First-principles data

Formula  Space group  Case  Method  Remark  Result  experiment
Ir2PtNiAl2  P4mm  same cell size and shape as Co2PtNiAl2  HSE  -  minimum optical phonon frequency ω_min at the Γ point (imaginary modes negative) 102.6 1/cm  -
Mo2SSeTe2  R3m  -  GGA-PBEsol  doubtful: it includes the strain energy of another functional's geometry  formation enthalpy -0.47 eV per atom  -
K2MgSnSe4  I-4  -  PET-OMAD-S (machine-learned potential)  -  minimum optical phonon frequency ω_min at the Γ point (imaginary modes negative) 42.54 1/cm  -
KNaO  P4/nmm  -  evGW0@PBEsol  -  calculated energy gap 4.53 eV  -
IrAg7  Fm-3m  -  DFT-LDA  -  DOS within ~0.2 eV of EF 0.402 states/eV per atom  -
Ag2NaInBr4  P2/m  -  rev-vdW-DF2  -  calculated energy gap 1.33 eV  -
Rh3Al5  P-6m2  -  GGA-PBEsol  doubtful  DOS within ~0.2 eV of EF 0.534 states/eV per atom  -
CdSnPAs  R3m  -  r²SCAN  -  unit-cell parameter a 4.255 Å; unit-cell parameter c 20.79 Å; D_calc 5.151 g cm⁻³; mean nearest-neighbour distance 2.534 Å  -
2H-MoTe2  P63/mmc  uniaxially strained by -1% along [11-20]  rev-vdW-DF2  -  minimum optical phonon frequency ω_min at the Γ point (imaginary modes negative) 24.53 1/cm; lattice thermal conductivity (κxx + κyy + κzz)/3 at room temperature 15.98 W/(m K); 300 K lattice thermal conductivity (LTC) transverse to the c axis 22.80 W/(m K); average lattice thermal conductivity of the isotopically pure crystal at room temperature 16.97 W/(m K)  unstrained MoTe2 (P63/mmc): thermal conductivity = 2.5 W/(m K) (single crystal, along c, 300 K, TDTR), thermal conductivity = 19 W/(m K) (single crystal, in the basal plane, 300 K, beam-offset TDTR)
YHf2Rh3  P4/mmm  -  HSE  -  formation enthalpy -1.05 eV per atom  -
GaSF  R3m  at 4 GPa  HSE06+D3  -  unit-cell parameter a 3.585 Å; unit-cell parameter c 14.23 Å; D_calc 3.798 g cm⁻³; mean nearest-neighbour distance 1.926 Å; shortest bond length from Ga to its first coordination sphere 1.759 Å; distance from gallium to the furthest atom in its first coordination sphere 1.759 Å  -
Cd3HgS2Se2  R3m  -  TASK  -  calculated energy gap 1.26 eV  -
monoclinic Ga2S3  Cc  under biaxial strain of +2.4% in the (001) plane  HSE  -  calculated energy gap 2.92 eV  unstrained Ga2S3 (Cc): band gap = 3.4 eV
AgAlTe2  Pmn21  under biaxial strain of +1.6% in the (100) plane  HSE  -  average volume per atom 31.7 Å³/atom  unstrained AgAlTe2 (I-42d): volume = 29.31 Å³/atom (diffraction)
SrMnIrAs2  F222  -  GGA-PBEsol  -  DOS within ~0.4 eV of EF 0.536 states/eV per atom; isotropic shear modulus μ (Hill approximation) 32.30 GPa; Young's modulus (Voigt–Reuss–Hill average) 86.04 GPa; maximum zone-centre vibrational frequency of the computational cell 272.9 1/cm; maximum site-projected spin moment 2.425 μB; ν_VRH 0.332  -
CaCu2SiS4  I-42m  -  MACE-MPA-0 (machine-learned potential)  without LO-TO splitting  highest Γ-point phonon frequency 490 1/cm  -
Mg2Co3Ga  R-3m  under biaxial strain of +2% in the (0001) plane, other dimensions fixed  LDA (VWN)  -  DOS within ~0.2 eV of EF 1.069 states/eV per atom; near-EF spin polarization -58.88 %; maximum site-projected spin moment 1.235 μB  -
In2AlPSb2  Cm  -  r2SCAN0  -  calculated energy gap 1.83 eV  -
CaZn4S5  I-4m2  same cell size and shape as CaZn4Se5  HSE  -  calculated lowest direct bandgap 2.719 eV  -
Cs2RbKCl3F  Pm  -  GGA-PBEsol  -  isotropic shear modulus μ (Hill approximation) 5.16 GPa; Young's modulus (Voigt–Reuss–Hill average) 13.20 GPa; maximum zone-centre vibrational frequency of the computational cell 172.8 1/cm; mixing energy relative to Cs2RbKF4 and Cs2RbKCl4 in the P2/m structure 35.40 meV per atom; ν_VRH 0.279; longitudinal wave speed cL in a polycrystal 2.329 km s⁻¹  -
Ta2W4Ru  R-3m  -  HSE  -  calculated energy gap 0.00 eV  -
Ag3O  P-31m  -  HSE12  doubtful  calculated energy gap 0.43 eV  -
Pb4CdSTe4  R-3m  at 2 GPa  CAM-B3LYP  -  calculated lowest direct bandgap 3.236 eV  -
Zr2CS MAX phase  -  -  GGA-PBEsol  -  ρph(300 K) in the ab plane 11.20 μΩ-cm; phonon-limited electrical resistivity ρc at room temperature 19.83 μΩ-cm; e-ph coupling constant 0.139; average distance an electron travels between collisions at room temperature 23.00 nm  resistivity = 176 μΩ cm (211 MAX phase, hexagonal, ceramic, 99.2% dense, 293.15 K, four-probe)